First-principles data

Compound & Space group & System & Method & Volume [Å³ per atom] & experiment \\
\hline
triclinic HfTa$_2$AlC$_4$ & P1 & P1 site ordering, fraction of unlike pairs = 58% & r2SCAN & 11 & - \\
MgZnSn2As4 & C2 & - & PBEsol & 26 & - \\
tetragonal Ti$_5$RuFe$_4$ & P4/mmm & - & PBEsol & 13 & - \\
orthorhombic AgGaSe$_2$ & Aem2 & - & PBEsol & 25 & AgGaSe2 (I-42d): volume = 24.26 Å³/atom (diffraction) \\
tetragonal YLuIn$_2$Al$_4$ & P4/mmm & - & r2SCAN & 20 & - \\
Ta4SiC2P & P-6m2 & - & r2SCAN & 14 & - \\
rhombohedral In$_7$P$_2$As$_3$Sb$_2$ & R3m & +1.5% [0001] uniaxial strain & r2SCAN & 30 & - \\
tetragonal Al$_2$CS & I-42d & - & MS2 & 15 & - \\
tetragonal Ir$_2$Ni$_3$ & I4/mmm & - & PBEsol & 12 & - \\
Cd3ZnS3Te & P3m1 & - & PBEsol & 25 & - \\
hexagonal PtNi$_7$ & P-6m2 & - & PET-OMat-S (machine-learned potential) & 12 & - \\
trigonal In$_4$Al$_2$NAs$_5$ & P3m1 & -1% isotropic strain within the (0001) plane & N12 & 23 & - \\
monoclinic Zn$_7$S$_2$Se$_2$Te$_3$ & C2/m & - & r2SCAN & 20 & - \\
TiIr4In3 & I4/mmm & - & r2SCAN & 16 & - \\
hexagonal NaBi & P6$_3$/mmc & - & PET-MAD-S 1.6 (machine-learned potential) & 30 & - \\
triclinic C$_8$H$_6$N$_2$O$_2$Te$_4$ & P-1 & at 1.5 gigapascals & rVV10 & 13 & - \\
tetragonal ScPb$_2$TaO$_6$ & P4/mmm & - & MACE-MPA-0 (machine-learned potential) & 14 & - \\
rhombohedral Ni$_3$Se$_4$ & R-3m & - & vdW-DF2 & 20 & Ni3Se4 (C2/m): volume = 16.79 Å³/atom (diffraction) \\
monoclinic ScHf$_2$VC$_4$ & P2/m & - & PBEsol & 11 & - \\
monoclinic Nb$_3$Ni$_2$Si$_3$Ge & Cm & - & r2SCAN+rVV10 & 14 & - \\
Ca2HfTiO6 & I4/m & - & MACE-MPA-0+D3(BJ) (machine-learned potential) & 12 & - \\
TaWMo2Co12 & P-6m2 & -1% biaxial strain in the (0001) plane & r2SCAN & 11 & - \\
orthorhombic FeRuPtAu$_5$ & Pmm2 & - & r2SCAN & 16 & - \\
tetragonal Zr$_2$N$_2$O & I4/mmm & +1% isotropic strain within the (100) plane & PBEsol & 18 & - \\